First-principles data

| Compound | Space group | Case | Method | Remark | Result | observed |
|---|---|---|---|---|---|---|
| c-boron nitride | - | +2.4% uniaxial strain parallel to [110] | DFT (PBEsol) | - | electron band mass 0.38 m_0 | - |
| rock-salt strontium sulfide | - | - | DFT (PBEsol) | - | electron band mass 0.40 m_0 | - |
| rock-salt BaS | Fm-3m | +0.75% biaxial strain in the (111) plane | r2SCAN meta-GGA | - | lattice parameter along the a axis 6.440 Å; crystal density 4.214 g/cm^3; mean NN distance 3.220 Å; shortest bond length from S to its first coordination sphere 3.220 Å; longest S bond length in the first coordination shell 3.220 Å; lattice strain perpendicular to the (111) planes -0.700 % | unstrained BaS (Fm-3m): density 4.25 g/cm³ (given as specific gravity); unstrained BaS (rock salt, Fm-3m): a = 6.386 Å |
| MgZnO2 | R-3m | - | mBJ | - | theoretical minimum vertical band gap 4.840 eV | MgZnO2 (alloy, P63mc): band gap 4.5 eV (film) |
| Sc2AlN3 | I4/mmm | +4.5% uniaxial strain parallel to [001] | DFT-LDA | doubtful: the gap is so narrow that the bands may be inverted | hole effective mass mh* harmonically averaged over directions 0.318 m_0 | - |
| O3-NaRhO2 | - | - | r2SCAN meta-GGA | - | volume 10.7 A^3/atom | volume 10.75 Å³/atom (diffraction) |
| cooperite (platinum(II) sulfide) | - | -1.5% uniaxial strain parallel to [001] | DFT (PBE) | - | electron band mass 1.03 m_0 | - |
| LuIn3 | Pm-3m | - | optB86b-vdW | without LO-TO splitting | maximum zone-center phonon frequency (no LO-TO splitting) 140 cm^-1 | - |
| calcite CaCO3 | R-3c | -0.8% biaxial strain in the (0001) plane | PET-OMAD-S (machine-learned potential) | - | volume 12.1 A^3/atom | unstrained CaCO3 (R-3c): volume 12.26 Å³/atom (diffraction) |
| BGaP2 | P-4m2 | - | DFT (PBEsol) | doubtful: the gap is so narrow that the bands may be inverted | electron band mass 0.25 m_0 | - |
| In2BPSb2 | I-4m2 | - | PET-OMAD-S (machine-learned potential) | - | B0 62 GPa | - |
| fcc gold | - | biaxially strained by +1.5% in the (110) plane | DFT (PBEsol) | - | electron-phonon coupling constant λ 0.176; conduction-electron mean free path at room temperature 33.99 nm | unstrained Au (Fm-3m): electron–phonon coupling constant 0.13 (femtosecond pump-probe reflectivity) |
| NbMoSiC | P-6m2 | in the NbMoAlC lattice | r2SCAN meta-GGA | - | D(E) averaged from about 0.2 eV below to about 0.2 eV above EF 0.707 states/eV per atom | - |
| GeC (germanium carbide) | R-3m | +1% uniaxial strain parallel to [1-100] | GFN1-xTB (tight binding) | - | volume 13.0 A^3/atom | - |
| KYS2 | R-3m | - | DFT (PBEsol) | - | B0 47 GPa | - |
| In3NAs2 | I-4m2 | - | DFT (PBEsol) | - | crystal density 6.045 g/cm^3; mean NN distance 2.430 Å; lattice parameter along the a axis 4.061 Å; c-axis length 16.93 Å; average first-shell bond length around the In site 2.430 Å | - |
| Ti2NbCN2 | P3m1 | - | DFT (PBEsol) | - | elastic stiffness constant C33 515.2 GPa; elastic stiffness constant C44 223.9 GPa; directionally averaged bare plasma frequency 6.305 eV; basal-plane Drude plasma energy ħω_p 6.326 eV; Drude plasma energy ħω_p along the c axis 6.263 eV; directionally averaged resistivity–mean free path product 8.264 10⁻¹⁶ Ω m² | - |
| SrSn2P2 | P-3m1 | - | DFT (PBEsol) | - | crystal density 4.914 g/cm^3; mean NN distance 2.752 Å; lattice parameter along the a axis 4.900 Å; c-axis length 6.289 Å; average distance from the Sn site to its 4 nearest neighbors 2.802 Å | - |
| fluorite-type LuH2 | Fm-3m | - | MS2 | - | theoretical energy band gap 0.00 eV | band gap 0 eV (a metal, no gap) |
| MoPt | Pmma | +1.5% biaxial strain in the (010) plane | r2SCAN meta-GGA | - | D(E) averaged from about 0.2 eV below to about 0.2 eV above EF 0.616 states/eV per atom; mean carrier speed at the Fermi energy 4.327 10⁵ m/s; directionally averaged bare plasma frequency 5.300 eV; directionally averaged resistivity–mean free path product 10.02 10⁻¹⁶ Ω m²; E(ε) − E(0) 13.09 meV/atom; average in-plane stress (σxx + σyy)/2 (tensile > 0) 9.063 GPa | - |
| 2H graphite (carbon) | - | biaxially strained by -0.5% in the (0001) plane | r2SCAN+rVV10 | - | E(ε) − E(0) 1.876 meV/atom; average in-plane stress (σxx + σyy)/2 (tensile > 0) -6.641 GPa | - |
| LaScO3 (lanthanum scandate) | P-6m2 | - | DFT (PBE) | - | B0 109 GPa | - |
| HfZr2NbN4 | P-6m2 | - | DFT (PBE) | - | D(E) averaged from about 0.2 eV below to about 0.2 eV above EF 0.361 states/eV per atom | - |
| TiCoAg2 | P4mm | in the TiCoCu2 lattice | DFT (PBEsol) | - | (ρλ)_ab 10.68 10⁻¹⁶ Ω m²; c-axis resistivity–mean free path product 38.13 10⁻¹⁶ Ω m² | - |